Computed values

With PBEsol, we obtain for ordered Sn0.25Si0.75 [R3m] a lattice constant a of 4.033 Å, a lattice constant c of 19.86 Å, a density of 3.613 g/cm³ and a mean distance to the nearest neighbour of 2.411 Å. With PBE+U, we obtain for a sheet of CuF2 a net magnetic moment of 0.33 μB per atom. With r2SCAN, we obtain for V2Se5 [I4/mmm] (at 2 GPa) a lattice constant a of 6.415 Å, a lattice constant c of 11.13 Å, a density of 3.602 g/cm³, a mean distance to the nearest neighbour of 2.289 Å, a shortest distance from V to its first shell of neighbours of 2.229 Å and a longest distance from V to its first shell of neighbours of 2.335 Å. With PBE, we obtain for Sb3V3N8 [Pm] (remark: doubtful) a formation energy of -0.11 eV per atom. With PBE, we obtain for SeSi3O8 [C2] a formation energy of -2.07 eV per atom. Calculations on SrAg4PbO4 [C2] with MACE-MPA-0 (machine-learned potential) yield a volume of 19.0 Å³ per atom. Calculations on ordered In0.5Ga0.5Se [I222] (+2% biaxial strain in the (001) plane) with PET-MAD-S 1.6 (machine-learned potential) yield a volume of 26.8 Å³ per atom. Calculations on PtAgCu2 [R-3m] with vdW-DF-C09 (remark: doubtful: it includes the strain energy of another functional's geometry) yield a formation energy of 0.01 eV per atom. With PBEsol, we obtain for a freestanding sheet of HfMoS4 (+0.75% biaxial strain in its plane) a density of states within about 0.2 eV of the Fermi level of 0.524 states/eV per atom, an energy relative to the unstrained cell of 1.353 meV/atom and a mean in-plane stress, positive in tension of 1.014 N/m. With PBEsol, we obtain for ordered Hf0.75Ti0.25N [R-3m] a density of states within about 0.2 eV of the Fermi level of 0.308 states/eV per atom. With LDA, we obtain for SrSnS3 [P63/mmc] (remark: doubtful) a density of states within about 0.2 eV of the Fermi level of 0.169 states/eV per atom. Calculations on cubic LaAlO3 [Pm-3m] with PBE yield a volume of 11.1 Å³ per atom. Experimentally, it has a volume of 11.11 Å³/atom (diffraction).